Computed values

beta-LiAl (Fd-3m) (at 4 GPa) was studied in PBE, where its volume equals 15 Å³/atom.

Within PBEsol, Mg2AsO5 (Pnnm) (-1% uniaxial strain along [010]) is found to have a calculated band gap of 0.0 eV.

Within rev-vdW-DF2, WNb3Te8 (Imm2) is found to have a formation energy of -0.3 eV/atom.

orthorhombic KLaZr2O6 (No. 51) ((001) in-plane biaxial strain of +1.5%, no out-of-plane cell relaxation) was studied in PBE (remark: doubtful), where its hole mass (harmonic mean over directions) equals 2.446 m_e.

IrNi2Cu2Al5 (Cm) was studied in r2SCAN, where its density of states within about 0.2 eV of the Fermi level equals 0.344 states/eV per atom.

Within r2SCAN, tetragonal AlPO4 (aluminum phosphate) (No. 82) (+1% isotropic strain within the (001) plane) is found to have a strain normal to the (001) plane of -0.430 %.

Within r2SCAN+SOC, tetragonal ZnPbS2 (No. 129) (at a pressure of 2 GPa) is found to have a calculated band gap of 0.0 eV.

trigonal W4S3Se5 (No. 156) (-1% isotropic strain within the (0001) plane) was studied in rev-vdW-DF2, where its volume equals 19 Å³/atom.

antifluorite sodium selenide was studied in LDA, where its formation energy equals -1.1 eV/atom. In the lab, it shows a formation enthalpy of -343 kJ/mol (reaction calorimetry in liquid ammonia).

orthorhombic SiGe (No. 38) (+2.4% isotropic strain within the (100) plane) was studied in r2SCAN, where its volume equals 22 Å³/atom.

Within r2SCAN, Rb2PtC2 (P-3m1) is found to have a calculated smallest direct gap of 1.254 eV.

orthorhombic ZrTiSi2 (No. 31) was studied in PBE, where its volume equals 16 Å³/atom.